Simulation summary

Crystal  Space group  Case  Method  Remark  Mean atomic volume [Å³/atom]  lab value
LaGaAsBi  C2221, no. 20  at 2 GPa  DFT-PBEsol  -  25  -
TiFePd2  I4/mmm, no. 139  -  DFT (LDA)  -  13  -
Pb5S2SeTe2  I4mm, no. 107  +2% biaxial strain in the (110) plane  DFT-r2SCAN  -  32  -
Ni2Ge  P4/nmm, no. 129  -2% biaxial strain in the (001) plane  DFT-PBEsol  -  12  -
GdNb2Al4  I4/mmm, no. 139  -  PET-OMat-S (machine-learned potential)  -  19  -
Cs2KVBr6  Fm-3m, no. 225  spins alternating (001) planes  DFT-r2SCAN  -  36  -
Ba2LaAcO4Br2  Amm2, no. 38  -  DFT-PBEsol  -  24  -
C15H7Cl2N4O2  P21/c, no. 14  at 2 GPa  HSE06+D3(BJ)  doubtful: the cell isn't fully relaxed  10  C15H7Cl2N4O2 (P21/c) at ambient pressure: volume 11.85 Å³/atom (293 K, diffraction)
AlMo  C2/m, no. 12  -  DFT-PBEsol  -  15  -
Hf2S  P63/mmc  -  DFT-r2SCAN  -  19  -
Pd2Cu5  C2/c, no. 15  -  EAM (force field)  -  13  -
KTaO3  Pm-3m  -  DFT-HSE06  -  13  volume 12.69 Å³/atom (298 K, diffraction)
CuGe2SSe2  Imm2  -  MACE-MPA-0 (machine-learned potential)  -  20  -
WCo2  C2/m  at 3 GPa  DFT-HSE06  -  12  -
Ca2LaYGa4Si4  C2/m  -  DFT-PBEsol  -  21  -
B2AsP  P-4m2, no. 115  -  DFT-PBEsol  -  13  -
Au2AgSb  P4/mmm, no. 123  -  DFT-PBEsol  -  19  -
GaSiSbN4  R3, no. 146  -  PET-MAD-S 1.6 (machine-learned potential)  -  17  -
α-PbO  P4/nmm, no. 129  -1% uniaxial strain along [110]  DFT (LDA)  -  19  unstrained PbO (P4/nmm): volume 19.84 Å³/atom (diffraction)
KAgCrO4  I-4  -  DFT-PBEsol  -  20  -
SrCaTi4O10  P1  -1% biaxial strain in the (100) plane  PET-MAD-S 1.6 (machine-learned potential)  -  13  -
Zr3Pd4In2  P-3m1, no. 164  at 6 GPa  DFT-PBEsol  -  17  -
CaY2O4  Fd-3m, no. 227  -  r2SCAN-L  -  16  -
C6H18BGaO  P21/c, no. 14  at 2 GPa  HSE06+D3  -  7  C6H18BGaO (P21/c) at ambient pressure: volume 9.26 Å³/atom (190 K, diffraction)